Calculated properties

| crystal | space group | system | method | remark | result | lab value |
|---|---|---|---|---|---|---|
| junction between Zn₀.₈₁₂₅Cd₀.₁₈₇₅Te and CdS₀.₆₂₅Se₀.₁₂₅Te₀.₂₅, pseudomorphic on ZnTe(110) | - | - | HSE06 + SOC | - | electron barrier from the first layer into the second -1.13 eV; hole barrier from the first layer into the second 0.681 eV; theoretical first layer's gap 1.80 eV; theoretical second layer's gap 1.36 eV | - |
| trigonal C2 Hf3 Rh2 | P3̄m1 | - | r2SCAN | - | volume 14.5 Å³ per atom | - |
| calcium-ferrite-type CaGa₂O₄(001) slab | - | - | r2SCAN | - | ionization potential 4.96 eV | - |
| Na₂Te(111)/WSe₂(0001) stack | - | - | r²SCAN+rVV10 | - | work of separation 0.268 J/m²; shortest distance across 3.00 Å; interface dipole -0.325 eV | - |
| HoHg(100)/Co₃O₄(100) stack | - | - | r²SCAN+rVV10 | - | shortest distance across 2.08 Å; interface dipole -1.85 eV | - |
| P42/nmc ZrO2(100) on F-43m BeSe(110) | - | - | r²SCAN+rVV10 | - | work of separation 1.74 J/m²; shortest distance across 1.59 Å; interface dipole -2.56 eV | - |
| Sc₃In/a-Al₂O₃ interface | - | - | r²SCAN with HSE06 band edges | a learned potential made the glass; doubtful | hole barrier 4.91 eV | - |
| Pm-3m SrTiO3(100) on P42/mnm SnO2(100), fit 2 | - | - | r²SCAN+rVV10 | - | work of separation 0.939 J/m²; shortest distance across 1.98 Å; interface dipole -1.20 eV | - |
| InGaSb₂(100) [zincblende (110)]/BeO(101̄0) stack | - | - | r²SCAN+rVV10 | - | work of separation 0.499 J/m²; shortest distance across 2.42 Å; interface dipole 0.253 eV | - |
| SnF₃(110)/tetragonal GeO₂(110) stack | - | - | r²SCAN+rVV10 | - | work of separation 0.489 J/m²; shortest distance across 1.77 Å; interface dipole 1.01 eV | - |
| NiS(101̄1)/PbF₄(001) interface | - | - | r²SCAN+rVV10 with HSE06 band edges | this method failed a lab check: a barrier's change between two metals on one substrate | electron barrier 0.0831 eV; hole barrier 3.67 eV | - |
| TiAl₃(112)/monoclinic HfO₂(101̄) stack | - | - | r²SCAN+rVV10 | this method failed a lab check: work of separation | work of separation 1.32 J/m² | - |
| Pm-3m Ba3SnO(110) on Pmc21 ScAlN2(110) [wurtzite (10-10)] | - | - | r²SCAN+rVV10 with HSE06 band edges | this method failed a lab check: a barrier's change between two metals on one substrate | electron barrier 1.04 eV; hole barrier 3.17 eV | - |
| BaTiF₆(101̄0)/SnTe(100) stack | - | - | r²SCAN+rVV10 | - | work of separation 0.202 J/m²; shortest distance across 2.99 Å; interface dipole 0.148 eV | - |
| VN(100)/single-layer phosphorene contact | - | - | r²SCAN+rVV10 with HSE06 band edges | this method failed a lab check: a barrier's change between two contacts, against spectra | electron barrier 0.254 eV; hole barrier 1.26 eV | - |
| Pt(100)/Sr₃Sn₂O₇(100) stack | - | - | r²SCAN+rVV10 | - | shortest distance across 2.21 Å; interface dipole 3.63 eV | - |
| IrF₃(0001)/SrCO₃(100) stack | - | - | r²SCAN+rVV10 | - | work of separation 1.48 J/m²; shortest distance across 2.01 Å; interface dipole 2.39 eV | - |
| junction between Hg₀.₁₂₅Zn₀.₈₁₂₅Mg₀.₀₆₂₅Te and In₀.₁₈₇₅Al₀.₆₈₇₅Ga₀.₁₂₅Sb, pseudomorphic on GaSb(110) | - | - | HSE06 + SOC | this method failed a lab check: barrier for electrons | electron barrier from the first layer into the second 0.0297 eV | - |
| NaBr(110) on a LiAlGe(110) substrate | - | - | r²SCAN+rVV10 with HSE06 band edges | - | valence offset (film less substrate) -4.11 eV; conduction offset (film less substrate) 0.905 eV | - |
| P63/mmc Zr3Al3C5(0001) on P63/mmc Mg(0001) | - | - | r²SCAN+rVV10 | - | work of separation 1.84 J/m²; shortest distance across 2.81 Å; contact potential -0.609 eV | - |
| Pm-3m RuAl(100) on P-3m1 SrZn2P2(0001), fit 2 | - | - | r²SCAN+rVV10 | - | shortest distance across 2.36 Å; interface dipole 0.412 eV | - |
| Ti2Ni3Si | P63/mmc | compare: mixture | RPBE | - | volume in RPBE 12.97 Å³ per atom; formation energy in RPBE -0.599 eV per atom; largest moment on an atom in RPBE 0.21 μB | - |
| triclinic Ba1 F2 O7 Si2 Y2 | P1̄ | - | r2SCAN | - | volume 13.4 Å³ per atom | volume = 13.37 Å³/atom (293 K, diffraction) |
| CaZn₂As₂(0001)/ZrSe₂(0001) stack | - | - | r²SCAN+rVV10 | - | work of separation 0.365 J/m²; shortest distance across 2.78 Å; interface dipole -0.498 eV | - |
| PrMg(110)/Y₄C₅(010) stack, lattice match 3 | - | - | r²SCAN+rVV10 | - | work of separation 2.37 J/m²; shortest distance across 2.16 Å; contact potential 0.477 eV | - |
| Li₃P(0001)/YSF(0001) stack | - | - | r²SCAN+rVV10 | - | work of separation 1.04 J/m²; shortest distance across 1.74 Å; interface dipole -2.22 eV | - |
| AgCl(110) on a Ge(110) substrate, lattice match 3 | - | - | r²SCAN+rVV10 with HSE06 band edges | - | valence offset (film less substrate) -1.77 eV; conduction offset (film less substrate) -0.0810 eV | - |
| LaGaO₃(100)/Si(110) stack, lattice match 2 | - | - | r²SCAN+rVV10 | - | work of separation 1.99 J/m²; shortest distance across 1.76 Å; interface dipole -2.16 eV | - |
| TiS₂(0001) on a Sc₂O₂S(0001) substrate | - | - | r²SCAN+rVV10 with HSE06 band edges | - | valence offset (film less substrate) -0.213 eV; conduction offset (film less substrate) -2.84 eV | - |
| AgScSe₂(101̄2)/LaCuO₂(011̄2) stack | - | - | r²SCAN+rVV10 | - | work of separation 0.987 J/m²; shortest distance across 2.00 Å; interface dipole 1.11 eV | - |
| LaTaO₄(001) on a trigonal SiO₂(101̄0) substrate | - | - | r²SCAN+rVV10 with HSE06 band edges | - | valence offset (film less substrate) 1.41 eV; conduction offset (film less substrate) -1.45 eV | - |
| SnO(001)/LaAsTe(100) stack | - | - | r²SCAN+rVV10 | - | work of separation 0.426 J/m²; shortest distance across 3.45 Å; interface dipole 1.28 eV | - |